With DFT-PBEsol, we obtain for trigonal ordered Cd0.25Hg0.25Zn0.5Se in No. 156 (P3m1 order with 20% unlike pairs) a volume of 25.4 Å³ per atom.
Calculations on cubic ZrCdO3 with MACE-MPA-0 (machine-learned potential) yield a formation energy of -2.24 eV per atom.
With HSEsol, we obtain for TaVNb2O10 in P1 a calculated band gap of 2.94 eV.
Calculations on tetragonal ordered Hf0.5Zr0.5O2 in No. 115 with MACE-MPA-0+D3(BJ) (machine-learned potential) yield an elastic constant C44 of 6.46 GPa and a Poisson's ratio (Hill average) of 0.383.
Calculations on trigonal SnAu3Pd in No. 156 (-1.5% biaxial strain in the (0001) plane) with DFT-r2SCAN yield a volume of 19.5 Å³ per atom.
With HSE06@PBE, we obtain for tetragonal ordered Ge0.5Si0.5O2 in No. 119 a calculated band gap of 5.33 eV.
With GW (G0W0 from PBEsol), we obtain for rutile GeO2 (+0.8% uniaxial strain along [100]) a calculated smallest direct gap of 3.647 eV. Experiment gives unstrained GeO2 (rutile, P42/mnm) a band gap of 4.68 eV.
Calculations on tetragonal SrBaAsCl in No. 123 with DFT-HSE06 yield a calculated smallest direct gap of 0.165 eV.
Calculations on cubic Tl6NI3 in No. 225 with PET-MAD-S 1.6 (machine-learned potential) yield a lowest optical phonon at the zone centre (negative if imaginary) of -107.0 cm⁻¹.
With EAM (force field), we obtain for trigonal AlCuNi in No. 156 (remark: doubtful: it relaxed to a cell whose proportions differ from the given one's by over 8%) a lowest optical phonon at the zone centre (negative if imaginary) of 83.77 cm⁻¹.
Calculations on B20 CoSi in P213 with DFT (LDA) yield a volume of 10.3 Å³ per atom.
With DFT-PBE, we obtain for ω-Nb (remark: doubtful: the average over energy may be far from the value at the Fermi level itself, and can even change the other way) a density of states within about 0.2 eV of the Fermi level of 0.994 states/eV per atom.
With DFT-PBE, we obtain for tetragonal HgCu2I4 (-2.4% uniaxial strain along [110]) a volume of 34.5 Å³ per atom. In experiments on unstrained HgCu2I4 (I-42m), the volume is 32.45 Å³/atom (diffraction).
With PET-OMat-S (machine-learned potential), we obtain for rhombohedral BiAlPd2Fe4 in No. 160 (remark: without LO-TO splitting) a highest zone-center phonon frequency of 311 cm⁻¹.
With PBE+U, we obtain for monoclinic Ni3LiO2F6 in No. 14 a volume of 10.7 Å³ per atom.
With PBE0, we obtain for trigonal Ga2InP3 in No. 156 (on the lattice of InGa2As3) a calculated smallest direct gap of 1.489 eV.